DFT results

HSE06 run on Cs2HgSe2 (C2/m, #12), biaxially strained by +1.2% in the (001) plane finished: computed energy gap = 2.55 eV [experimental value: Cs2HgSe2 (Pbam): optical gap 3.0 eV (at an unstated temperature, by diffuse reflectance, on a powder)]
r2SCAN run on SrRuTeO6 (P312, #149), biaxially strained by -0.75% in the (0001) plane finished: computed energy gap = 0.38 eV
PBEsol run on antiperovskite Co4N, P = 16 GPa finished: computed energy gap = 0.00 eV
r2SCAN+D3(BJ)-ATM run on AlSiGe2C3N (Pm, #6) finished: computed energy gap = 2.50 eV
r2SCAN run on In5N3As2 (R3m, #160) finished: computed energy gap = 0.00 eV
HSE06 run on Lu (P63/mmc, #194), uniaxial strain ∥ [11-20]: +1.5% finished: computed energy gap = 0.00 eV [experimental value: unstrained Lu (P63/mmc): band gap 0 eV (a metal, no gap)]
WC run on CoFe (Cmme) finished: computed energy gap = 0.00 eV [experimental value: CoFe (phase not stated): band gap 0 eV (metallic, no gap)]
HSE06 run on Cd5OSe4 (I-4m2, #119), cell parameters taken from Cd5OS4 finished: computed energy gap = 1.43 eV
HSE06 run on Pb5HgSSe5 (R3, #146) finished: computed energy gap = 1.07 eV
HSE06 run on Au7AgPdSn3 (Imm2, #44) finished: computed energy gap = 0.00 eV
PBEsol run on InBi2S4 (Pbam, #55) finished: computed energy gap = 0.00 eV
BEEF-vdW run on HfCoAl5 (P4/mmm, #123) finished: computed energy gap = 0.00 eV